formula  symmetry  case  method  remark  result  experimental value
tetragonal intermetallic Sc$_{2}$PdCu$_{2}$  P4/mbm, no. 127  -  HSE12s  -  electronic density of states near the Fermi level (within about 0.4 eV) 0.613 states/eV per atom  -
Mg2Ga  P63/mmc  -  r2SCAN meta-GGA  -  electronic density of states near the Fermi level (within about 0.4 eV) 0.381 states/eV per atom  -
(001)-oriented monoclinic yttrium hafnium nitride Y$_{2}$Hf$_{2}$N$_{3}$ surface  C2/m, no. 12  16.4 Å film  DFT-LDA  -  work function Φ 3.2 eV  -
(001)-oriented orthorhombic intermetallic La$_{3}$Co surface  Pnma, no. 62  6.5 Å film  AM05  -  computed band-gap energy 0.0 eV  bulk La3Co (Pnma): band gap = 0 eV (a metal, no gap)
triclinic palladium silver fluoride PdAg$_{2}$F$_{5}$  P-1, no. 2  neutral vacancy on the palladium sublattice, 32-atom cell  LC-ωPBE  doubtful  computed largest energy gap near the Fermi level 4.927 eV  -
tetragonal SrBiSe$_{2}$F  P4/nmm, no. 129  2D sheet, 1 layer  r2SCAN+D3(BJ)  -  ionization potential 5.3 eV  -
monoclinic lithium chromium chloride Li$_{2}$CrCl$_{4}$  C2/c, no. 15  -  HSE06 hybrid DFT  not the ground state; doubtful  computed largest energy gap near the Fermi level 3.234 eV  -
tetragonal intermetallic Pt$_{2}$PdCu$_{3}$  P4/mmm, no. 123  neutral palladium-on-copper antisite (next to 4 Cu and 8 Pt), 54-atom cell, from the pure elements  GAM  doubtful: it includes the strain energy of another functional's geometry  formation enthalpy 0.6 eV  -
hexagonal calcium arsenide CaAs  P-62m, no. 189  -  DFT-LDA  -  electronic density of states near the Fermi level (within about 0.4 eV) 0.137 states/eV per atom  -
Ag3InSn2  Cmcm  (010) surface, 12.8 Å film  HSEsol  doubtful  electronic density of states near the Fermi level (within about 0.2 eV) 0.279 states/eV per atom  -
monoclinic indium gallium telluride In$_{2}$GaTe$_{3}$  C2/m, no. 12  -  SCAN  -  electronic density of states near the Fermi level (within about 0.4 eV) 0.401 states/eV per atom  -
tetragonal intermetallic LaYIn$_{6}$  P4/mmm, no. 123  potassium incorporated on the lanthanum sublattice, 1 in 4  r2SCAN meta-GGA  -  substitution energy 2.4 eV  -
intermetallic FeGa$_{2}$Al$_{6}$  -  (10-10) slab, about 12 Å thick (on the ordered crystal's own axes), with Zr for the outermost Al  DFT (PBEsol)  -  electronic density of states near the Fermi level (within about 0.2 eV) 0.555 states/eV per atom; spin polarisation near the Fermi level -11.76 %; largest local spin magnetic moment μ$_{spin}$ 0.794 μB  -
hexagonal intermetallic Zr$_{3}$CoNi$_{2}$Al$_{3}$  P-62m, no. 189  -  HSE06 hybrid DFT  -  electronic density of states near the Fermi level (within about 0.2 eV) 0.472 states/eV per atom  -
intermetallic VIrCuGa  -  (110) slab, about 10 Å thick, with Mn for the outermost Cu  DFT (PBEsol)  doubtful  electronic density of states near the Fermi level (within about 0.2 eV) 0.664 states/eV per atom; spin polarisation near the Fermi level 1.60 %; largest local spin magnetic moment μ$_{spin}$ 2.661 μB  -
SrCdSbBr  R-3m  neutral H interstitial, 32-atom cell, from the pure elements  MACE-MPA-0 (machine-learned potential)  doubtful: it includes the strain energy of another functional's geometry  formation enthalpy 0.9 eV  -